DFT results

Within r2SCAN, TaRh3 [R-3m] is found to have a volume of 14.4 Å³ per atom. Experiment gives TaRh3 (Pm-3m) a volume of 14.38 Å³/atom (diffraction). The neutral point defect V_Ti (next to 8 Al, 1 Ta and 3 Ti) in orthorhombic Ti5TaAl6 [Cmmm] (36-site supercell, all Δμ = 0 relative to the elemental phases) was studied in optB88-vdW (remark: doubtful: it includes the strain energy of another functional's geometry), where its formation energy equals 1.93 eV. The point defect Zn_Ge (9-fold site) in orthorhombic Y5Ge3 [Fmmm] (1 out of 12) was studied in HSE06, where its substitution energy equals 1.48 eV. A (110) slab of cubic MgAuIn [F-43m] (slab thickness = 6.8 Å) was studied in TASK, where its work function equals 3.74 eV. Within HSE12, TiTaMo2 [Cmcm] is found to have a calculated band gap of 0.00 eV. A (100) slab of tetragonal WRhPtNi [I-4m2] (slab thickness = 3.8 Å) was studied in HSE06, where its calculated band gap equals 0.00 eV. A (100) slab of tetragonal CaRuNiGa2 [I-4m2] (slab thickness = 8.3 Å) was studied in HSE06, where its density of states within about 0.2 eV of the Fermi level equals 0.283 states/eV per atom. Within PBEsol, a sheet of In2Si2P3Br3 (remark: doubtful) is found to have an ionization energy of 5.80 eV. The point defect Au_Ni in tetragonal HfPt2Ni [P4/mmm] (doped with 25% gold) was studied in HSE06, where its density of states within about 0.4 eV of the Fermi level equals 0.358 states/eV per atom. Within r2SCAN, monoclinic In2GaTe2Se [C2] is found to have a lattice constant a of 7.381 Å, a lattice constant b of 12.66 Å and a lattice constant c of 4.256 Å. Within PBEsol, an ultrathin sheet of SnPtO4 is found to have an electron affinity of 5.15 eV. Within r2SCAN, a (100) slab of orthorhombic Ga3NPSb [Imm2] (slab thickness = 7.3 Å) is found to have a work function of 4.48 eV. Within rVV10, monoclinic Tc2P3 [C2/m] is found to have a calculated band gap of 0.00 eV. Within PET-OMAD-S (machine-learned potential), orthorhombic In3Te [Pnma] is found to have a volume of 27.7 Å³ per atom. Within r²SCAN+SOC, trigonal Fe2CoNi3 [P-3m1] is found to have a density of states within about 0.2 eV of the Fermi level of 0.894 states/eV per atom, a largest spin moment on one atom of 2.780 μB and a largest orbital moment on one atom, in size of 0.075 μB. A (100) film of WMo (about 8 Å thick, with Ru for the outermost Mo) was studied in r2SCAN, where its density of states within about 0.2 eV of the Fermi level equals 0.938 states/eV per atom.